Simulation summary

Ca2PdIn (110) [P4/mmm] (5.0 Å thin film) was studied in HSE06, where its calculated band gap equals 0.00 eV.

Within PBEsol, Sn4PbHgSe6 [C2/m] is found to have a calculated band gap of 0.00 eV.

A two-dimensional structure of tin monotelluride (SnTe) [Pnma] (2-layer) was studied in HSE06, where its calculated band gap equals 0.77 eV. As measured, SnTe (ferroelectric distorted rock salt, 1 unit cell thick, Fm-3m) has a band gap of 1.5 eV (few layers, film, 0.63 nm, (001) face, 4.7 K, scanning tunneling spectroscopy).

Cd2HgSSe2 (100) [Cmc2_1] (12.8 Å thin film) was studied in HSE06, where its calculated band gap equals 1.84 eV.

Within TM, the (11-20) surface of Y2PdSe [R-3m] (5.9 Å film) is found to have a calculated band gap of 0.00 eV.

Within r2SCAN, Rh2CoSe6 (110) [C2/m] (3.6 Å thin film) is found to have a calculated band gap of 0.00 eV.

Co4CN [Fdd2] was studied in PBEsol, where its calculated band gap equals 0.00 eV.

Within r²SCAN+rVV10+SOC, a two-dimensional structure of uranyl difluoride (UO2F2) [R-3m] (thickness 1 layer) is found to have a calculated band gap of 2.26 eV.

Ti2RhC (11-20) [R-3m] (4.4 Å thin film) was studied in HSE06, where its calculated band gap equals 0.00 eV.

Mg4ZnS4Se [Cm] was studied in HSE06, where its calculated band gap equals 3.33 eV.

Ti8Si (100) [I4/mmm] (4.3 Å thin film) was studied in HSE06, where its calculated band gap equals 0.00 eV.

The (11-20) surface of Ca2NBr [R-3m] (7.3 Å film) was studied in rSCAN, where its calculated band gap equals 1.49 eV.

YOs2Si2 (100) [I4/mmm] (8.2 Å thin film) was studied in r2SCAN, where its calculated band gap equals 0.00 eV.

A two-dimensional structure of Ta2NiS4 [P-3m1] (thickness 1 layer) was studied in HSE06+D3(BJ), where its calculated band gap equals 0.00 eV.

Within PBEsol+DMFT, NiCu [I4_1/amd] is found to have a calculated band gap of 0.00 eV.

RbAgC2 (110) [P4/mmm] (12.6 Å thin film) was studied in HISS, where its calculated band gap equals 3.96 eV.

Within HSE03, MgBeSi2AsP3 [P1] is found to have a calculated band gap of 1.66 eV.

MnFeAl [P4/nmm] was studied in HSE06, where its calculated band gap equals 0.00 eV.

ScHfN2 (11-20) [R-3m] (9.5 Å thin film) was studied in HSE12s, where its calculated band gap equals 0.00 eV.

Within HSE06, Rb3TaSe2Po2 (110) [Fmm2] (21.2 Å thin film) is found to have a calculated band gap of 2.20 eV.

Within PBEsol, Sr2CdAs2 (100) [Cmc2_1] (8.8 Å thin film) is found to have a calculated band gap of 0.43 eV.

Within HSEsol, GaSiO3 (11-20) [P-31m] (9.4 Å thin film) is found to have a calculated band gap of 4.70 eV.

Within HSE06, SrGe2Br6 [C2/m] is found to have a calculated band gap of 3.30 eV.

BaSr2Au6 (10-10) [P6/mmm] (14.2 Å thin film) was studied in r2SCAN, where its calculated band gap equals 0.00 eV.